First-principles data

[LDA] Y3Fe2Cd (P4/mmm, No. 123): magnetic moment per atom = 0.25 μB/atom
[HSE06] BaMg2O3 (Immm, No. 71), -0.75% (010) biaxial strain: theoretical E_gap = 4.73 eV
[Stillinger-Weber (force field)] zinc-blende HgSe (remark: without LO-TO splitting): highest optical phonon frequency at Γ = 216 cm-1 [experimental value: highest zone-centre phonon 133 cm⁻¹ (90 K, Raman scattering)]
[rVV10] ZrVI6 (P-31m, No. 162) (remark: not the ground state): polycrystalline shear modulus in the Voigt-Reuss-Hill approximation = 8.88 GPa, Young's modulus (Voigt–Reuss–Hill average) = 22.48 GPa, elastic stiffness coefficient c11 = 27.65 GPa, elastic stiffness coefficient c12 = 7.85 GPa, elastic stiffness coefficient c13 = 6.95 GPa, elastic stiffness coefficient c33 = 49.69 GPa
[MS2] FrRb2Ag3As2 (R-3m, No. 166) (remark: doubtful): harmonic average of the effective mass of holes over crystal directions = 0.616 m_e
[MACE-MPA-0 (machine-learned potential)] TaZn3 (P-6m2, No. 187) (remark: without LO-TO splitting): highest optical phonon frequency at Γ = 174 cm-1
[PBEsol+DMFT] PdPtF6 (R-3, No. 148), -1% [0001] uniaxial strain: maximum long-time d-shell magnetic moment in the paramagnetic phase = 1.765 μ_B, largest instantaneous d-shell magnetic moment = 1.833 μ_B
[SevenNet-0 (machine-learned potential)] BaSbO3 (R-3, No. 148), -2.25% (11-20) biaxial strain: volume per atom = 15.4 Å^3/atom